cubic Laves phase NbCr2, Si_Cr defect, 1 in every 16 substituted by OFR2 (remark: doubtful: it includes the strain energy of another functional's geometry) -> substitutional energy -1.81 eV
MoPd5 [Cmmm], (010) surface, 17.4 Å film by optB86b-vdW (remark: doubtful: it includes the strain energy of another functional's geometry) -> surface formation energy 1.75 J m⁻²
rutile MoO2 by SevenNet-l3i5 (machine-learned potential) -> volume 12.2 Å³ per atom [expt.: volume 11.02 Å³/atom (diffraction)]
orthorhombic Ca2 Mg1 O3(001) surface [Immm], 9.8 Å thick by HSEsol (remark: doubtful: it includes the strain energy of another functional's geometry) -> surface formation energy 1.60 J m⁻²
kotulskite (PdTe), Ru_Pd defect, 1 in every 16 substituted by GGA-PBEsol -> density of electronic states g(E) within roughly 0.4 eV on either side of the Fermi level 0.547 states/eV per atom
tetragonal Au2 Nb1 Zn3 [P4/mmm] by r2SCAN meta-GGA -> lattice constant a 2.874 Å, c-axis length 11.42 Å, volumetric mass density 12.02 g/cm3, average nearest-neighbor distance 2.774 Å, separation of the closest pair of atoms 2.760 Å
hexagonal K1 S1 [P-62m], P_S defect (site 1 of 2), 1 in every 18 substituted by GGA-PBEsol -> net magnetic moment of the simulation cell (spin only) 0.999 μB, maximum site-projected spin moment 0.259 μB
RhNiCu2 [I-4m2] by PET-OMat-S (machine-learned potential) -> bulk modulus B 179 GPa